[PBE] cubic SrTiO3 (space group Pm-3m), on the lattice of BaTiO3 (remark: without LO-TO splitting): highest optical phonon frequency at Γ = 454 cm⁻¹ [experiment: unstrained SrTiO3 (cubic perovskite, Pm-3m): highest zone-centre phonon 546.1 cm⁻¹ (single crystal, 300 K, FTIR reflectivity)]
[PBE] Sc2InN3 (space group Immm, No. 71), at p = 2 GPa (remark: without LO-TO splitting): highest optical phonon frequency at Γ = 539 cm⁻¹